Compound, Symmetry, Case, Functional, Remark, Result, observed
F3OPa, "Cmmm, #65", -, r²SCAN+rVV10, -, density 5.29 g/cm³; energy above competing phases 49 meV/atom; cohesive energy 6.41 eV/atom, -
CuMn3NiO8, "R3m, #160", -, r²SCAN+U, -, energy of formation -1.55 eV/atom, -
LiO2Ta, "P63/mmc, #194", -, PBE, -, energy of formation -2.36 eV/atom, -
NiSc2Si2, "C2/m, #12", -, r2SCAN, -, density 4.22 g/cm³; energy above competing phases 3 meV/atom; cohesive energy 5.30 eV/atom; states at Fermi level 0.42 per eV per atom, -
In2LuRh3, "P6/mmm, #191", -, r2SCAN, -, density 10.36 g/cm³; energy above competing phases 349 meV/atom; cohesive energy 4.65 eV/atom; states at Fermi level 0.61 per eV per atom, -
La4Pd3Sb8, P-42m, -, PBE, -, density 7.48 g/cm³; energy above competing phases 9 meV/atom; cohesive energy 4.19 eV/atom; states at Fermi level 0.56 per eV per atom, -
OsRe3Zr2, "P63/mmc, #194", -, PBE, -, shear modulus 72 GPa; Young's modulus 197 GPa, -
LiP2S6Ti, "C2, #5", -, r²SCAN+rVV10, -, energy of formation -0.85 eV/atom, -
AcBO3, "Pnma, #62", -, r2SCAN, -, net moment 0.00 μB/atom, -
I, Pm-3m, -, PBE, -, volume 41.5 Å³/atom, "I (Cmce): volume 41.15 Å³/atom (100 K, diffraction)"
zinc-blende InP, -, -, r2SCAN, -, energy of formation -0.38 eV/atom, "formation enthalpy -88.7 kJ/mol, or -0.46 eV/atom (298 K)"
Au3I5, "I4/m, #87", -, HSE06, -, calculated band gap 0.24 eV, -
F4NaSc, "P3, #143", -, r2SCAN, -, calculated least direct gap 6.81 eV, -
SrZn2OS2, Pmn21, -, PBE, -, energy of formation -1.50 eV/atom, -
LiOsO4, C2/m, -, r²SCAN+rVV10, -, density 6.99 g/cm³; cohesive energy 4.94 eV/atom, -
BaFRhSn, "P4/nmm, #129", -, r2SCAN, -, net moment 0.00 μB/atom, -
DyIO, "P4/nmm, #129", -, PBE, -, volume 26.9 Å³/atom, -
HI5O2P2, "P1, #1", -, HSE06, -, calculated least direct gap 2.59 eV, -
CsGa27Ge25Te26, "R3, #146", -, r²SCAN+rVV10, -, volume 31.2 Å³/atom, -
LaLuSe3, "Pnma, #62", no spin, r²SCAN+rVV10, -, energy of formation -2.23 eV/atom, -
ordered Mg2.5Cd0.5Sb2, "P3m1, #156", -, HSE06, -, calculated least direct gap 1.33 eV; density 4.57 g/cm³; energy above competing phases 10 meV/atom, -
Co2La, "Cmcm, #63", -, PBE, -, volume 16.5 Å³/atom, -
Ra2BiTaO6, R3, -, HSE06, -, net moment 0.00 μB/atom, -
Co3GaSn2, "P6/mmm, #191", "double counting: fixed, kelvin: 600", "PBEsol+DMFT at 600 K with a fixed double counting, paramagnetic", -, "paramagnet's gap by DMFT 0.0 eV; mass enhancement by DMFT 1.9; electronic heat capacity coefficient γ by DMFT, per formula unit 36.2 mJ/(mol K²); paramagnet's largest lasting local moment along one axis by DMFT 0.5 μB; largest instantaneous local moment along one axis by DMFT 1.44 μB", -
Al2Fe3Ge3, "P-1, #2", -, r2SCAN, -, density 6.88 g/cm³; energy above competing phases 117 meV/atom; cohesive energy 4.13 eV/atom, -
NaSbSr, "P-62m, #189", -, r2SCAN, -, energy of formation -1.03 eV/atom, -
Cu2MgTe2, "P-3m1, #164", -, r2SCAN, -, volume 21.8 Å³/atom, -
Ba2Bi2O5, "P21/m, #11", -, PBE, -, calculated band gap 2.25 eV, -
KInI4, I-4, -, r2SCAN, -, energy of formation -1.00 eV/atom, -
Ho3Mg3CuAu2, P-62m, -, r2SCAN, 4f moments left out, net moment 0.00 μB/atom, -
EuGeSi, I41md, -, r2SCAN, -, volume 22.2 Å³/atom, -
CoF5Li2, "C2/c, #15", -, r²SCAN+U, -, density 3.42 g/cm³; energy above competing phases 4 meV/atom, -